Simulation summary

Within rSCAN, the (100) surface of orthorhombic ordered Hf0.5Ti0.5Si (#31) (d_slab = 3.7 Å) is found to have a calculated VBM–CBM gap of 0.0 eV. rhombohedral ordered SnS1.25Se0.75 (#160) was studied in HSE06 hybrid DFT, where its calculated VBM–CBM gap equals 1.4 eV. When SnS1.25Se0.75 (alloy, P-3m1) is measured, the optical gap is 1.71 eV (300 K, piezoreflectance). α2-Ti3Ga was studied in r2SCAN meta-GGA, where its calculated VBM–CBM gap equals 0.0 eV. tetragonal Mn2IrAu (#123) was studied in DFT (PBEsol) (remark: not the ground state), where its calculated VBM–CBM gap equals 0.0 eV.